| crystal | space group | system | method | result | measured |
|---|---|---|---|---|---|
| TlCdICl₂ | #62 | - | r²SCAN | ρ_calc 5.62 g/cm3; E_compound − E_competing phases 6 meV/atom; cohesive energy of the solid 2.53 eV atom⁻¹ | - |
| BaAlSn | P63/mmc | - | r²SCAN | net magnetization 0.00 μ_B/atom | - |
| iron tetrafluoride | #1 | - | r2SCAN+U | max. atomic moment 3.94 μ_B; net magnetization 0.25 T; E(lowest non-FM order) − E(FM) -15 meV per magnetic atom | - |
| SrCoF₆ | #166 | - | r2SCAN+U | ΔH_f -2.76 eV atom⁻¹ | - |
| Li₅CuS₃ | #156 | - | r²SCAN | average volume per atom 14.9 Å³ per atom | - |
| MnNiSb | P63mc | - | r²SCAN | max. atomic moment 3.96 μ_B; net magnetization 0.94 T; magnitude of the spin polarisation P at the Fermi energy 52 %; E(lowest non-FM order) − E(FM) 100 meV per magnetic atom | MnNiSb (C1_b half-Heusler, F-43m): saturation magnetisation 0.842 T; MnNiSb (half-Heusler, F-43m): ordered moment 3.85 μB (for Mn, spin moment only, XMCD sum rules) |
| KMn₃AsTe₂ | #71 | transition: Néel | r2SCAN linear response | θ_CW (linear response) -1907 K; energy width of the spin-wave dispersion from a linear-response (LR) calculation 119 meV | - |
| Cs₂RbHgF₆ | #225 | - | HSE | calculated E_g^dir 1.22 eV | - |
| CdAs2O6 | P-31m | - | Slack's formula on r2SCAN+rVV10's elastic constants | κ_lat at 300 K from Slack's equation 8.5 W/m-K | - |
| Rb₂HgZnF₆ | #225 | - | HSE | calculated energy band gap 3.75 eV | - |
| CsRbO | #11 | - | AFQMC on cohesion (against r2SCAN) | ΔE_coh (AFQMC − DFT) 0.02 eV atom⁻¹ | - |
| galena (PbS) | Fm-3m | - | r²SCAN | calculated energy band gap 0.69 eV | band gap 0.4 eV (bulk) |
| AuBe₂N | #164 | - | r²SCAN | ΔH_f -0.67 eV atom⁻¹ | - |
| Mn₂VO₆ | #2 | - | r2SCAN+U | ΔH_f -2.04 eV atom⁻¹ | - |
| NiRuF₆ | #148 | - | r2SCAN+U | average volume per atom 12.1 Å³ per atom | - |
| Rb3AgC4 | R-3m | - | DD-RSH-CAM with spin-orbit coupling | calculated DD-RSH-CAM minimum direct gap minus fundamental gap 0.07 eV | - |
| Ag2Nb4O11 | C2/m | - | r²SCAN | average volume per atom 13.2 Å³ per atom | Ag2Nb4O11 (Cc): volume 12.12 Å³/atom (diffraction) |
| VWB₃ | #63 | - | GGA-PBE | modulus of elasticity in shear 210 GPa; Young's modulus 513 GPa | - |
| LiCoGe | #164 | - | r²SCAN | average volume per atom 12.0 Å³ per atom | - |
| silver bismuth selenide | #164 | - | HSEsol | calculated energy band gap 0.78 eV | - |
| LaSb₅O₁₂ | #166 | - | HSE | calculated E_g^dir 4.95 eV | - |
| U3Si2C | P4/mbm | - | r²SCAN | average volume per atom 19.9 Å³ per atom | - |
| UMn₂Ge₂ | #139 | - | r²SCAN | ρ_calc 8.97 g/cm3; E_compound − E_competing phases -84 meV/atom; cohesive energy of the solid 4.34 eV atom⁻¹; DOS(E_F) 0.67 per eV per atom | - |
| monoclinic nickel tungstate | - | - | r2SCAN+U | max. atomic moment 1.71 μ_B; net magnetization 0.00 T | ordered moment 2.25 μB (single crystal, for Ni, single-crystal neutron diffraction) |